Relaxed structures from a DFT study of Be on Sb's site in Sb2Se3 (Pnma)

They can include metastable forms and reference structures, such as a clean host or a free molecule. Learned potentials proposed many of the starting structures, and made any amorphous part.

A periodic cell (BeSb23Se36, charge -1), relaxed in r2SCAN+rVV10:
60
Lattice="0 0 -11.609 0 -11.9659 0 -12.0115 0 0" pbc="T T T"
Sb -4.296 -4.964 -11.166
Sb -4.282 -0.972 -11.152
Sb -4.287 -8.957 -11.145
Se -10.558 -9.129 -10.991
Se -10.557 -0.925 -11
Se -10.509 -5.027 -10.938
Se -6.681 -8.968 -10.1
Se -6.671 -4.98 -10.095
Se -6.676 -0.991 -10.106
Be -10.503 -11.009 -9.911
Sb -11.639 -7.101 -9.598
Sb -11.638 -2.953 -9.604
Se -3.508 -10.955 -9.351
Se -3.479 -2.981 -9.352
Se -3.488 -6.963 -9.348
Se -9.484 -2.977 -8.051
Se -9.477 -10.985 -8.028
Se -9.482 -7.027 -8.046
Sb -5.693 -10.93 -7.799
Sb -5.655 -6.936 -7.776
Sb -5.644 -2.958 -7.774
Se -0.651 -9 -7.294
Se -0.617 -4.987 -7.344
Se -0.649 -0.972 -7.292
Se -4.498 -8.941 -6.433
Se -4.479 -4.944 -6.413
Se -4.492 -0.946 -6.43
Sb -10.28 -9.009 -6.259
Sb -10.276 -1.003 -6.265
Sb -10.283 -5.009 -6.225
Sb -1.747 -10.962 -5.371
Sb -1.727 -7.007 -5.435
Sb -1.728 -2.942 -5.437
Se -7.555 -7.009 -5.162
Se -7.552 -3.022 -5.165
Se -7.536 -11.002 -5.135
Se -11.385 -10.973 -4.309
Se -11.371 -6.977 -4.344
Se -11.373 -3.008 -4.345
Sb -6.38 -8.997 -3.789
Sb -6.403 -5.014 -3.779
Sb -6.375 -1.035 -3.791
Se -2.527 -8.94 -3.595
Se -2.521 -4.976 -3.583
Se -2.524 -1.014 -3.588
Se -8.563 -8.975 -2.242
Se -8.591 -4.99 -2.238
Se -8.559 -1.006 -2.244
Sb -0.399 -4.958 -2.022
Sb -0.419 -8.995 -1.933
Sb -0.401 -0.931 -1.944
Se -5.376 -10.965 -1.488
Se -5.409 -6.967 -1.475
Se -5.409 -2.998 -1.47
Se -1.63 -10.956 -0.623
Se -1.543 -6.963 -0.602
Se -1.54 -2.955 -0.615
Sb -7.772 -10.98 -0.448
Sb -7.801 -6.995 -0.42
Sb -7.807 -2.993 -0.418

A periodic cell (BeSb23Se36, charge +1), relaxed in r2SCAN+rVV10 with forces of up to 0.12 eV/Å left:
60
Lattice="0 0 -11.609 0 -11.9659 0 -12.0115 0 0" pbc="T T T"
Sb -4.292 -4.961 -11.196
Sb -4.272 -8.97 -11.127
Sb -4.277 -0.993 -11.133
Se -10.609 -5.117 -10.957
Se -10.474 -1.107 -10.903
Se -11.58 -9.892 -10.666
Se -6.63 -8.971 -10.062
Se -6.644 -4.987 -10.091
Se -6.662 -0.984 -10.096
Sb -11.789 -3.018 -9.743
Se -3.446 -10.961 -9.353
Se -3.454 -6.97 -9.364
Sb -11.946 -6.915 -9.414
Se -3.466 -2.969 -9.361
Be -11.153 -11.591 -9.326
Se -9.411 -10.841 -8.2
Se -9.598 -7.068 -8.225
Se -9.504 -3.047 -8.184
Sb -5.618 -10.934 -7.778
Se -0.464 -0.682 -7.76
Sb -5.613 -6.938 -7.746
Sb -5.614 -2.95 -7.738
Se -0.675 -5.018 -7.38
Se -0.712 -8.926 -7.2
Sb -10.212 -0.946 -6.49
Se -4.469 -8.936 -6.377
Sb -10.238 -4.904 -6.387
Se -4.449 -4.939 -6.385
Se -4.456 -0.957 -6.378
Sb -10.241 -8.998 -6.337
Sb -1.711 -6.96 -5.458
Sb -1.7 -10.964 -5.362
Se -7.568 -11.002 -5.163
Se -7.595 -6.997 -5.217
Se -7.572 -3.014 -5.185
Sb -1.789 -2.894 -5.104
Se -11.275 -2.922 -4.51
Se -11.306 -10.991 -4.372
Se -11.372 -6.915 -4.305
Sb -6.471 -8.99 -3.799
Sb -6.422 -5.01 -3.825
Sb -6.385 -1.012 -3.812
Se -2.444 -9.023 -3.594
Se -2.466 -4.838 -3.492
Se -2.387 -0.887 -3.359
Sb -0.166 -8.777 -2.326
Se -8.633 -8.956 -2.206
Se -8.585 -4.991 -2.225
Se -8.554 -0.997 -2.221
Sb -0.244 -4.906 -1.88
Sb -0.08 -0.964 -1.827
Se -5.433 -10.953 -1.5
Se -5.408 -6.967 -1.471
Se -5.384 -2.994 -1.486
Se -1.482 -6.947 -0.791
Se -1.486 -2.881 -0.581
Se -1.227 -10.753 -0.536
Sb -7.79 -10.972 -0.412
Sb -7.782 -6.943 -0.413
Sb -7.766 -2.981 -0.411

A periodic cell (BeSb23Se36, atomic moments summing to 0.6 μB), relaxed in r2SCAN+rVV10 with forces of up to 0.11 eV/Å left:
60
Lattice="0 0 -11.609 0 -11.9659 0 -12.0115 0 0" pbc="T T T"
Sb -4.277 -4.907 -11.163
Sb -4.284 -8.913 -11.141
Sb -4.266 -0.928 -11.138
Se -10.552 -5.193 -11.003
Se -10.515 -1.038 -10.889
Se -11.24 -9.642 -10.673
Se -6.643 -8.92 -10.058
Se -6.645 -4.938 -10.08
Se -6.654 -0.944 -10.09
Sb -11.713 -3.062 -9.741
Sb -11.844 -7.195 -9.579
Se -3.457 -10.914 -9.353
Be -11.06 -11.458 -9.331
Se -3.465 -6.929 -9.349
Se -3.464 -2.928 -9.345
Se -9.58 -7.09 -8.171
Se -9.325 -10.906 -8.1
Se -9.486 -3.099 -8.149
Sb -5.633 -10.896 -7.784
Sb -5.631 -6.904 -7.765
Se -0.418 -0.651 -7.793
Sb -5.626 -2.912 -7.748
Se -0.684 -5.017 -7.302
Se -0.671 -8.964 -7.221
Sb -10.201 -1.004 -6.472
Se -4.484 -8.899 -6.395
Se -4.467 -4.902 -6.393
Se -4.47 -0.915 -6.389
Sb -10.224 -9.026 -6.295
Sb -10.282 -4.991 -6.335
Sb -1.7 -6.995 -5.495
Sb -1.704 -11.017 -5.392
Se -7.59 -6.968 -5.18
Se -7.566 -2.962 -5.159
Sb -1.763 -3.021 -5.234
Se -7.551 -10.96 -5.128
Se -11.306 -2.955 -4.458
Se -11.329 -11.032 -4.364
Se -11.393 -6.974 -4.292
Sb -6.458 -8.948 -3.763
Sb -6.416 -4.97 -3.803
Sb -6.38 -0.978 -3.781
Se -2.502 -9.057 -3.639
Se -2.481 -4.904 -3.537
Se -2.446 -0.988 -3.471
Se -8.631 -8.921 -2.188
Sb -0.306 -8.944 -2.226
Se -8.576 -4.943 -2.218
Se -8.559 -0.954 -2.207
Sb -0.264 -4.97 -1.942
Sb -0.242 -0.974 -1.908
Se -5.431 -10.911 -1.456
Se -5.403 -6.918 -1.464
Se -5.393 -2.957 -1.47
Se -1.514 -6.994 -0.767
Se -1.423 -10.907 -0.645
Se -1.489 -2.953 -0.588
Sb -7.812 -10.924 -0.394
Sb -7.784 -6.887 -0.396
Sb -7.779 -2.922 -0.394

A periodic cell (BeSb23Se36, charge -1), relaxed in r2SCAN+rVV10:
60
Lattice="0 0 -11.609 0 -11.9659 0 -12.0115 0 0" pbc="T T T"
Sb -4.341 -0.85 -11.38
Sb -4.259 -8.939 -11.198
Sb -4.293 -4.873 -11.12
Se -10.482 -1.075 -10.958
Se -10.47 -9.014 -10.931
Se -10.503 -5.042 -10.942
Se -6.835 -0.525 -10.611
Se -6.582 -8.914 -10.019
Se -6.656 -4.944 -10.047
Sb -11.664 -11.022 -9.607
Sb -11.709 -7.037 -9.627
Sb -11.718 -3.035 -9.625
Se -3.466 -10.971 -9.411
Se -3.433 -6.921 -9.351
Se -3.579 -2.833 -9.407
Se -9.502 -11.001 -8.032
Se -9.534 -7.006 -8.035
Se -9.552 -3.018 -8.045
Sb -5.656 -6.98 -7.93
Sb -5.593 -10.923 -7.786
Sb -5.672 -2.944 -7.745
Se -0.662 -9.003 -7.271
Se -0.664 -4.996 -7.256
Se -0.663 -1.003 -7.265
Se -4.482 -8.952 -6.445
Se -4.525 -4.878 -6.443
Se -4.451 -0.945 -6.384
Sb -10.28 -9.004 -6.237
Sb -10.278 -5.026 -6.227
Sb -10.282 -1.04 -6.233
Sb -1.761 -6.99 -5.356
Sb -1.754 -10.97 -5.332
Sb -1.761 -3.003 -5.343
Se -7.526 -10.988 -5.169
Se -7.611 -3.019 -5.169
Se -7.663 -7.086 -5.073
Se -11.376 -10.984 -4.282
Se -11.382 -6.99 -4.324
Se -11.38 -3.016 -4.29
Sb -6.356 -1.035 -3.866
Sb -6.521 -5.057 -3.774
Sb -6.42 -9.037 -3.673
Se -2.477 -8.963 -3.527
Se -2.521 -4.997 -3.538
Se -2.482 -1.008 -3.523
Se -8.611 -5.009 -2.171
Se -8.457 -0.837 -2.185
Sb -0.298 -8.949 -1.969
Sb -0.349 -4.966 -1.969
Sb -0.298 -0.985 -1.989
Se -8.36 -9.364 -1.861
Se -5.149 -10.925 -1.694
Se -5.386 -6.956 -1.466
Se -5.392 -2.992 -1.506
Be -7.214 -11.283 -1.024
Se -1.457 -10.94 -0.614
Se -1.536 -6.965 -0.619
Se -1.536 -2.965 -0.631
Sb -7.782 -2.824 -0.449
Sb -7.73 -7.102 -0.345

A periodic cell (BeSb23Se36, charge +1), relaxed in r2SCAN+rVV10 with forces of up to 0.12 eV/Å left:
60
Lattice="0 0 -11.609 0 -11.9659 0 -12.0115 0 0" pbc="T T T"
Sb -4.268 -9.126 -11.376
Sb -4.278 -1.049 -11.329
Sb -4.287 -5.077 -11.184
Se -10.482 -4.988 -11.003
Se -10.454 -1.033 -10.986
Se -10.483 -8.902 -10.944
Se -6.705 -9.253 -10.331
Se -6.69 -0.916 -10.275
Se -6.761 -5.033 -10.186
Sb -11.618 -10.958 -9.633
Sb -11.709 -6.951 -9.623
Sb -11.655 -2.995 -9.642
Se -3.476 -11.039 -9.44
Se -3.607 -7.024 -9.398
Se -3.555 -3.07 -9.41
Sb -5.678 -10.98 -8.007
Se -9.471 -10.939 -8.044
Se -9.535 -6.929 -8.038
Se -9.506 -2.976 -8.049
Sb -5.709 -3.13 -7.889
Sb -5.679 -7.061 -7.727
Se -0.65 -8.934 -7.297
Se -0.646 -0.952 -7.296
Se -0.645 -4.921 -7.225
Se -4.46 -1.061 -6.566
Se -4.483 -9.036 -6.477
Se -4.553 -5.028 -6.432
Sb -10.282 -8.927 -6.251
Sb -10.277 -0.966 -6.256
Sb -10.261 -4.961 -6.23
Sb -1.746 -6.91 -5.354
Sb -1.724 -10.904 -5.346
Sb -1.704 -2.929 -5.336
Se -7.527 -11.197 -5.1
Se -7.536 -7.155 -5.074
Se -7.568 -3.021 -5.065
Se -11.37 -10.922 -4.301
Se -11.378 -6.941 -4.312
Se -11.351 -2.944 -4.266
Sb -5.959 -1.128 -4.278
Sb -6.265 -9.189 -3.821
Sb -6.386 -5.1 -3.755
Se -2.494 -8.921 -3.542
Se -2.538 -4.93 -3.544
Se -2.473 -0.924 -3.526
Se -8.629 -9.113 -2.428
Se -8.575 -5.12 -2.223
Sb -0.343 -8.889 -1.951
Sb -0.378 -4.912 -1.977
Sb -0.31 -0.92 -1.936
Se -5.305 -11.043 -1.49
Se -5.419 -7.097 -1.546
Se -5.442 -3.039 -1.521
Se -8.898 -11.152 -1.212
Se -1.489 -10.873 -0.579
Se -1.561 -6.897 -0.603
Se -1.549 -2.912 -0.614
Sb -7.828 -7.252 -0.52
Sb -7.733 -3.237 -0.341
Be -7.011 -11.087 -0.093

A periodic cell (BeSb23Se36, charge +1), relaxed in r2SCAN+rVV10 with forces of up to 0.10 eV/Å left:
60
Lattice="0 0 -11.609 0 -11.9659 0 -12.0115 0 0" pbc="T T T"
Sb -4.303 -4.963 -11.264
Sb -4.254 -8.949 -11.206
Se -10.378 -1.348 -11.167
Sb -4.27 -0.983 -11.218
Se -10.592 -5.171 -10.928
Se -11.501 -10.133 -10.616
Se -6.624 -8.97 -10.153
Se -6.647 -0.988 -10.173
Se -6.646 -4.986 -10.145
Sb -11.749 -3.021 -9.775
Se -3.455 -10.946 -9.425
Sb -11.923 -7.091 -9.401
Se -3.448 -6.972 -9.425
Se -3.468 -2.973 -9.436
Be -11.788 -10.831 -8.506
Se -9.574 -10.856 -8.167
Se -9.566 -7.116 -8.212
Se -9.519 -3.039 -8.186
Sb -5.62 -10.917 -7.836
Sb -5.609 -6.942 -7.825
Sb -5.614 -2.951 -7.839
Se -0.587 -0.762 -7.601
Se -0.686 -5.116 -7.4
Se -0.613 -9.081 -7.282
Se -4.451 -4.947 -6.465
Se -4.455 -0.951 -6.475
Se -4.446 -8.94 -6.445
Sb -10.271 -4.953 -6.418
Sb -10.266 -1.007 -6.437
Sb -10.19 -9.023 -6.256
Sb -1.759 -11.01 -5.266
Se -7.572 -7.002 -5.279
Sb -1.785 -6.845 -5.274
Se -7.543 -2.999 -5.252
Se -7.536 -11.001 -5.248
Sb -1.824 -2.916 -5.132
Se -11.308 -2.986 -4.523
Se -11.332 -11.007 -4.335
Se -11.386 -6.963 -4.303
Sb -6.418 -8.99 -3.91
Sb -6.405 -4.999 -3.882
Sb -6.313 -1.018 -3.905
Se -2.488 -9.026 -3.498
Se -2.459 -4.909 -3.496
Se -2.453 -0.968 -3.418
Se -8.592 -8.953 -2.285
Sb -0.174 -8.849 -2.295
Se -8.582 -4.988 -2.306
Se -8.504 -0.989 -2.329
Sb -0.124 -4.977 -1.73
Sb -12.004 -1.084 -1.738
Se -5.398 -10.946 -1.565
Se -5.394 -6.962 -1.55
Se -5.333 -2.991 -1.597
Se -1.465 -6.99 -0.75
Se -1.522 -2.979 -0.632
Sb -7.765 -10.953 -0.501
Se -1.217 -10.82 -0.514
Sb -7.762 -6.94 -0.481
Sb -7.751 -2.947 -0.527

A periodic cell (BeSb23Se36, charge +1), relaxed in r2SCAN+rVV10 with forces of up to 0.22 eV/Å left:
60
Lattice="0 0 -11.609 0 -11.9659 0 -12.0115 0 0" pbc="T T T"
Sb -4.259 -4.94 -11.191
Sb -4.29 -8.92 -11.114
Sb -4.232 -0.927 -11.073
Se -10.524 -5.062 -11.012
Se -10.547 -9.104 -10.89
Se -6.683 -8.921 -10.085
Se -6.62 -4.946 -10.105
Se -6.613 -0.956 -10.058
Se -0.533 -0.125 -10.087
Sb -11.707 -7.058 -9.729
Se -3.438 -6.944 -9.353
Sb -11.846 -3.178 -9.395
Se -3.558 -10.879 -9.284
Be -11.329 -10.435 -9.255
Se -3.427 -2.951 -9.347
Se -9.499 -2.987 -8.291
Se -9.464 -11.088 -8.244
Se -9.456 -7.025 -8.181
Sb -5.74 -10.888 -7.765
Sb -5.597 -6.918 -7.764
Sb -5.609 -2.929 -7.745
Se -0.462 -9.216 -7.596
Se -0.6 -5.03 -7.384
Se -0.616 -1.114 -7.424
Sb -10.136 -9.111 -6.42
Se -4.497 -8.918 -6.382
Sb -10.182 -5.169 -6.356
Se -4.434 -4.914 -6.395
Sb -10.183 -1.023 -6.447
Se -4.507 -0.902 -6.382
Sb -1.686 -10.941 -5.426
Sb -1.713 -3.109 -5.421
Sb -1.717 -7.084 -5.215
Se -7.549 -6.971 -5.181
Se -7.575 -3.011 -5.218
Se -7.587 -10.969 -5.124
Se -11.28 -11.032 -4.475
Se -11.222 -7.062 -4.528
Se -11.356 -3.043 -4.335
Sb -6.372 -8.982 -3.795
Sb -6.386 -4.981 -3.824
Sb -6.44 -1.017 -3.818
Se -2.406 -5.113 -3.566
Se -2.437 -1 -3.645
Se -2.334 -9.085 -3.485
Sb -0.186 -1.155 -2.326
Se -8.543 -8.946 -2.219
Se -8.543 -4.931 -2.23
Se -8.608 -0.992 -2.203
Sb -0.154 -5.043 -1.908
Sb -0.076 -9.033 -1.729
Se -5.386 -10.935 -1.498
Se -5.375 -6.928 -1.483
Se -5.369 -2.95 -1.456
Se -1.387 -3.014 -0.788
Se -1.494 -7.05 -0.668
Se -1.393 -11.091 -0.632
Sb -7.75 -10.938 -0.434
Sb -7.759 -6.941 -0.419
Sb -7.745 -2.979 -0.403

A periodic cell (BeSb23Se36, atomic moments summing to 0.5 μB), relaxed in r2SCAN+rVV10:
60
Lattice="0 0 -11.609 0 -11.9659 0 -12.0115 0 0" pbc="T T T"
Sb -4.271 -4.997 -11.178
Sb -4.271 -8.964 -11.127
Sb -4.239 -0.983 -11.11
Se -10.522 -4.936 -11.01
Se -10.519 -8.991 -10.902
Se -11.964 -0.233 -10.549
Se -6.666 -8.988 -10.089
Se -6.638 -4.988 -10.091
Se -6.612 -1.008 -10.06
Sb -11.691 -6.986 -9.734
Sb -11.832 -3.012 -9.551
Se -3.465 -10.955 -9.327
Be -11.217 -10.468 -9.343
Se -3.467 -6.989 -9.343
Se -3.449 -2.997 -9.347
Se -9.428 -11.111 -8.192
Se -9.569 -2.972 -8.174
Se -9.473 -6.942 -8.121
Sb -5.653 -10.948 -7.787
Sb -5.625 -2.971 -7.764
Se -0.459 -9.291 -7.724
Sb -5.631 -6.97 -7.749
Se -0.682 -4.975 -7.276
Se -0.692 -1.065 -7.231
Sb -10.193 -9.081 -6.468
Se -4.474 -8.958 -6.395
Se -4.462 -4.969 -6.401
Sb -10.239 -1.016 -6.354
Se -4.485 -0.97 -6.388
Sb -10.267 -5.093 -6.307
Sb -1.713 -2.968 -5.474
Sb -1.701 -10.926 -5.369
Sb -1.766 -6.952 -5.276
Se -7.557 -7.03 -5.157
Se -7.583 -3.052 -5.19
Se -7.565 -11.009 -5.141
Se -11.305 -7.068 -4.493
Se -11.317 -10.956 -4.374
Se -11.414 -3.003 -4.246
Sb -6.367 -9.027 -3.795
Sb -6.397 -5.025 -3.804
Sb -6.454 -1.056 -3.792
Se -2.494 -0.922 -3.607
Se -2.418 -9.002 -3.46
Se -2.494 -5.094 -3.545
Se -8.539 -8.997 -2.215
Se -8.564 -4.998 -2.222
Sb -0.264 -1.057 -2.248
Se -8.622 -1.032 -2.199
Sb -0.285 -5 -1.97
Sb -0.217 -8.915 -1.89
Se -5.412 -10.989 -1.475
Se -5.388 -6.983 -1.467
Se -5.393 -3.008 -1.456
Se -1.482 -2.989 -0.759
Se -1.412 -10.974 -0.625
Se -1.509 -6.979 -0.578
Sb -7.785 -10.994 -0.412
Sb -7.779 -7.019 -0.402
Sb -7.772 -3.06 -0.396

A periodic cell (BeSb23Se36, charge -1), relaxed in r2SCAN+rVV10 with forces of up to 0.12 eV/Å left:
60
Lattice="0 0 -11.609 0 -11.9659 0 -12.0115 0 0" pbc="T T T"
Sb -4.224 -8.947 -11.099
Sb -4.258 -4.973 -11.136
Sb -4.229 -0.986 -11.105
Be -11.46 -10.979 -10.915
Se -10.4 -9.085 -10.918
Se -10.509 -5.021 -10.895
Se -10.4 -0.939 -10.91
Se -6.626 -8.971 -10.074
Se -6.632 -4.978 -10.064
Se -6.628 -0.986 -10.071
Sb -11.723 -7.092 -9.71
Sb -11.733 -2.906 -9.74
Se -3.453 -10.949 -9.298
Se -3.467 -6.967 -9.303
Se -3.455 -2.978 -9.311
Se -9.714 -10.961 -8.051
Se -9.546 -7.004 -8.056
Se -9.556 -2.967 -8.061
Sb -5.657 -10.93 -7.771
Sb -5.65 -6.939 -7.724
Sb -5.635 -2.95 -7.734
Se -0.707 -8.935 -7.157
Se -0.715 -4.979 -7.23
Se -0.713 -0.992 -7.169
Se -4.465 -8.938 -6.392
Se -4.458 -4.944 -6.384
Se -4.457 -0.946 -6.392
Sb -10.251 -9.068 -6.305
Sb -10.299 -4.986 -6.327
Sb -10.262 -0.91 -6.311
Sb -1.735 -10.936 -5.322
Sb -1.756 -6.991 -5.311
Sb -1.755 -2.92 -5.337
Se -7.522 -11.003 -5.128
Se -7.542 -7.011 -5.139
Se -7.537 -3.025 -5.145
Se -11.375 -10.954 -4.24
Se -11.43 -6.931 -4.166
Se -11.431 -3.013 -4.189
Sb -6.348 -9.005 -3.777
Sb -6.376 -5.013 -3.783
Sb -6.345 -1.028 -3.777
Se -2.52 -0.946 -3.451
Se -2.534 -8.983 -3.444
Se -2.583 -4.951 -3.45
Se -8.519 -8.972 -2.214
Se -8.554 -4.985 -2.207
Se -8.514 -1.004 -2.212
Sb -0.371 -4.963 -2.064
Sb -0.313 -8.886 -2.002
Sb -0.295 -1.045 -2.036
Se -5.327 -10.964 -1.477
Se -5.36 -6.966 -1.441
Se -5.361 -2.992 -1.438
Se -1.511 -6.977 -0.558
Se -1.501 -2.919 -0.566
Sb -7.7 -10.973 -0.402
Se -1.321 -10.962 -0.435
Sb -7.753 -6.99 -0.409
Sb -7.753 -2.991 -0.402

A periodic cell (BeSb47Se72, charge -1), relaxed in r2SCAN+rVV10:
120
Lattice="0 11.9659 11.609 0 11.9659 -11.609 -12.0115 0 11.609" pbc="T T T"
Se -0.65 10.99 -7.274
Se -0.651 14.924 -7.276
Sb -1.726 9.019 -5.418
Sb -1.736 12.96 -5.36
Sb -6.373 10.956 -3.812
Se -2.54 6.971 -3.556
Se -2.538 10.956 -3.557
Se -2.538 14.96 -3.556
Se -8.54 10.965 -2.248
Sb -0.38 6.946 -1.994
Sb -0.373 10.953 -1.993
Sb -0.372 14.957 -1.993
Sb -0.378 18.962 -1.99
Sb -0.405 2.93 -1.932
Se -5.389 8.97 -1.481
Se -5.355 12.958 -1.506
Se -5.389 16.947 -1.482
Se -1.541 4.949 -0.599
Se -1.544 8.948 -0.626
Se -1.542 12.957 -0.628
Se -1.543 16.964 -0.624
Se -1.538 20.96 -0.599
Sb -7.741 12.954 -0.457
Sb -7.777 8.984 -0.422
Sb -4.277 6.981 0.442
Sb -4.271 10.965 0.445
Sb -4.27 14.958 0.445
Sb -4.276 18.947 0.443
Se -10.549 11.084 0.62
Se -6.657 6.981 1.503
Se -6.654 10.968 1.5
Se -6.654 14.946 1.499
Be -10.514 12.955 1.728
Se -3.488 4.987 2.258
Se -3.492 8.971 2.255
Se -3.5 12.96 2.257
Se -3.492 16.948 2.254
Se -3.487 20.934 2.259
Se -9.471 9.004 3.559
Se -9.441 12.954 3.586
Se -9.47 16.905 3.557
Sb -5.659 4.99 3.822
Sb -5.66 8.974 3.827
Sb -5.675 12.962 3.832
Sb -5.659 16.951 3.828
Sb -5.66 20.936 3.82
Se -0.637 6.945 4.289
Se -0.648 10.956 4.293
Se -0.65 14.956 4.295
Se -0.639 18.967 4.29
Se -4.48 2.989 5.177
Se -4.477 6.979 5.182
Se -4.482 10.965 5.182
Se -4.48 14.953 5.182
Se -4.477 18.941 5.182
Se -4.48 22.931 5.174
Sb -10.269 10.976 5.348
Sb -10.273 14.933 5.349
Sb -10.286 6.975 5.372
Sb -10.283 18.932 5.369
Sb -1.726 4.933 6.193
Sb -1.75 12.955 6.242
Sb -1.754 8.949 6.256
Sb -1.757 16.968 6.258
Se -7.551 0.991 6.444
Se -7.553 4.981 6.438
Se -7.55 8.971 6.447
Se -7.548 16.94 6.447
Se -7.552 20.931 6.436
Se -7.527 12.957 6.467
Se -11.372 4.981 7.279
Se -11.38 8.965 7.303
Se -11.382 12.957 7.338
Se -11.378 16.948 7.301
Sb -6.371 2.985 7.798
Sb -6.377 6.969 7.807
Sb -6.358 10.956 7.815
Sb -6.355 14.949 7.817
Sb -6.377 18.935 7.806
Se -2.538 10.945 8.037
Se -2.538 14.965 8.037
Se -2.534 6.977 8.051
Se -8.539 2.98 9.362
Se -8.546 6.969 9.373
Se -8.54 10.957 9.368
Se -8.54 14.956 9.367
Se -8.546 18.943 9.371
Sb -0.405 11.015 9.677
Se -5.39 8.961 10.129
Se -5.387 12.958 10.136
Se -5.387 16.956 10.127
Se -1.639 12.956 10.984
Sb -7.776 4.957 11.187
Sb -7.773 8.958 11.185
Sb -7.776 12.955 11.179
Sb -7.77 16.95 11.183
Sb -4.274 10.971 12.063
Sb -4.275 14.956 12.063
Se -10.55 2.861 12.23
Se -10.49 10.948 12.239
Se -10.49 14.967 12.239
Se -10.494 6.911 12.257
Se -10.493 19.002 12.257
Se -6.656 6.97 13.112
Se -6.661 10.966 13.115
Se -6.662 14.952 13.114
Sb -11.646 4.853 13.623
Sb -11.655 8.924 13.592
Sb -11.656 12.958 13.603
Sb -11.652 16.99 13.594
Sb -11.645 21.06 13.624
Se -3.491 12.961 13.863
Se -9.486 8.954 15.16
Se -9.479 12.957 15.153
Se -9.484 16.958 15.162
Sb -5.66 12.964 15.415
Sb -10.284 10.958 16.962
Sb -10.286 14.95 16.962
Se -11.369 8.964 18.886
Se -11.375 12.957 18.889

A periodic cell (BeSb47Se72, charge +1), relaxed in r2SCAN+rVV10:
120
Lattice="0 11.9659 11.609 0 11.9659 -11.609 -12.0115 0 11.609" pbc="T T T"
Se -0.476 11.183 -7.751
Se -0.686 15.033 -7.3
Sb -1.773 8.968 -5.357
Sb -1.72 12.97 -5.444
Sb -6.399 10.97 -3.817
Se -2.497 7.115 -3.59
Se -2.513 11 -3.602
Se -2.484 14.893 -3.632
Sb -0.278 3.177 -2.319
Se -8.56 10.947 -2.24
Sb -0.336 18.854 -2.056
Sb -0.36 11.024 -2.022
Sb -0.302 14.929 -2.012
Sb -0.308 7.108 -1.92
Se -5.363 8.964 -1.515
Se -5.446 12.962 -1.493
Se -5.427 16.945 -1.468
Se -1.476 5.089 -0.759
Se -1.558 12.985 -0.676
Se -1.553 16.875 -0.717
Se -1.562 9.089 -0.627
Se -1.483 20.889 -0.575
Sb -7.738 8.957 -0.441
Sb -7.804 12.931 -0.41
Sb -4.251 6.984 0.403
Sb -4.296 10.958 0.441
Sb -4.291 18.937 0.424
Sb -4.295 14.941 0.463
Se -10.489 10.776 0.712
Se -6.621 6.968 1.477
Se -6.679 10.955 1.495
Se -6.667 14.936 1.528
Se -3.442 4.991 2.233
Se -3.486 8.987 2.235
Se -3.485 12.947 2.246
Se -3.478 16.942 2.231
Se -3.482 20.927 2.247
Be -11.222 12.269 2.274
Se -9.436 13.037 3.364
Se -9.506 16.917 3.391
Se -9.454 8.871 3.46
Sb -5.616 4.999 3.817
Sb -5.634 8.962 3.84
Sb -5.652 12.954 3.834
Sb -5.648 16.95 3.807
Sb -5.661 20.956 3.807
Se -0.624 6.98 4.156
Se -0.657 11.006 4.312
Se -0.654 18.872 4.336
Se -0.674 14.969 4.387
Se -4.485 2.996 5.197
Se -4.446 6.981 5.188
Sb -10.237 11.009 5.182
Se -4.454 10.953 5.198
Sb -10.231 14.904 5.183
Se -4.461 14.955 5.168
Se -4.472 18.946 5.16
Se -4.501 22.943 5.173
Sb -10.223 7.057 5.272
Sb -10.271 19.012 5.358
Sb -1.71 4.879 6.182
Sb -1.751 17.013 6.161
Sb -1.728 12.961 6.265
Se -7.585 0.995 6.435
Se -7.572 4.995 6.418
Se -7.548 8.967 6.427
Se -7.528 12.948 6.415
Se -7.557 16.947 6.381
Se -7.56 20.925 6.413
Sb -1.836 9.059 6.507
Se -11.332 9.097 7.106
Se -11.324 12.931 7.143
Se -11.363 16.983 7.275
Se -11.425 5.005 7.364
Sb -6.454 2.988 7.808
Sb -6.388 6.971 7.794
Sb -6.342 10.959 7.783
Sb -6.367 14.948 7.756
Sb -6.368 18.929 7.751
Se -2.563 7.011 8.123
Se -2.55 14.947 8.052
Se -2.419 11.008 8.234
Se -8.519 10.974 9.348
Se -8.521 14.956 9.334
Se -8.518 18.92 9.339
Se -8.619 2.998 9.406
Se -8.556 6.986 9.381
Sb -0.115 10.886 9.911
Se -5.367 8.972 10.114
Se -5.324 12.97 10.063
Se -5.324 16.95 10.093
Sb -7.7 12.976 11.123
Se -1.35 13.01 11.058
Sb -7.711 16.954 11.145
Sb -7.796 5.007 11.196
Sb -7.744 8.993 11.166
Sb -4.222 14.969 12.039
Sb -4.236 10.958 12.086
Se -10.454 11.066 12.217
Se -10.458 14.92 12.175
Se -10.442 18.805 12.164
Se -10.581 7.085 12.273
Se -11.786 1.961 12.57
Se -6.658 6.98 13.107
Se -6.627 10.978 13.109
Se -6.593 14.96 13.084
Sb -11.622 16.888 13.539
Sb -11.712 20.767 13.494
Sb -11.687 9.126 13.573
Sb -11.682 12.987 13.578
Sb -11.831 5.234 13.842
Se -3.456 12.964 13.864
Se -9.492 9.032 15.133
Se -9.502 13.014 15.149
Se -9.495 16.914 15.143
Sb -5.639 12.976 15.385
Sb -10.275 11.004 16.919
Sb -10.26 14.945 16.986
Se -11.329 8.91 18.825
Se -11.358 12.967 18.933
